First-principles data

orthorhombic Ge₂PbSi₅ (space group Pmm2) (P = 8 GPa) was studied in PBEsol, where its V/N equals 20.7 Å³/atom. C18H16S2 (space group P21/c) was studied in HSE06+D3(BJ), where its V/N equals 9.9 Å³/atom. When C18H16S2 (P21/c) is measured, the volume is 10.58 Å³/atom (300 K, diffraction). Ag2In4BiSbSe4 (space group C222) was studied in PBE0, where its V/N equals 30.9 Å³/atom. cubic ReSTe (space group F-43m) (-3% [110] uniaxial strain) was studied in PET-OMAD-S (machine-learned potential), where its V/N equals 20.8 Å³/atom. Experimentally, unstrained ReSTe (F-43m) has a volume of 21.19 Å³/atom (diffraction). trigonal ordered ZnS₀.₁₂₅Se₀.₈₇₅ (space group P3m1) was studied in HSE06, where its V/N equals 22.7 Å³/atom. orthorhombic AlNZr₃ (space group Cmcm) (+3% [001] uniaxial strain) was studied in r²SCAN, where its V/N equals 17.8 Å³/atom. tetragonal CoNiP (space group P4/nmm) ((100) plane strained biaxially by -1.5%) was studied in WC, where its V/N equals 10.5 Å³/atom. monoclinic Co₂Ge₄NiPt (space group Pm) was studied in PBEsol, where its V/N equals 13.7 Å³/atom.